## AlSb in F-43m
r²SCAN+rVV10, corrected for spin-orbit coupling results
formation energy per atom: -0.24 eV atom⁻¹
measured: formation enthalpy = -50.4 kJ/mol

## pyrochlore-type lanthanum zirconate
r²SCAN+D4 results
formation energy per atom: -3.85 eV atom⁻¹
measured: formation enthalpy = -4102 kJ/mol, or -3.865 eV/atom (powder, 298 K, high-temperature oxide melt drop solution calorimetry)

## B<sub>21</sub>W<sub>5</sub> in P6<sub>3</sub>/m
BLYP results
formation energy per atom: -0.18 eV atom⁻¹

## rock-salt NbC in Fm-3m
optB88-vdW results
formation energy per atom: -0.61 eV atom⁻¹
measured: formation enthalpy = -138.1 kJ/mol (cubic, 298 K)

## TeCl<sub>4</sub> (tellurium tetrachloride) in C2/c
BEEF-vdW results
formation energy per atom: -0.76 eV atom⁻¹
measured: formation enthalpy = -323.8 kJ/mol (298.15 K)

## full-Heusler Fe<sub>2</sub>MnSi
vdW-DF-cx results
formation energy per atom: -0.38 eV atom⁻¹

## BaTe4O9 in C2/c
PBEsol results
formation energy per atom: -1.41 eV atom⁻¹

## B<sub>2</sub>O<sub>10</sub>Pb<sub>4</sub>S in P2<sub>1</sub>/c
BLYP results
remark: it relaxed far from the starting structure
formation energy per atom: -1.72 eV atom⁻¹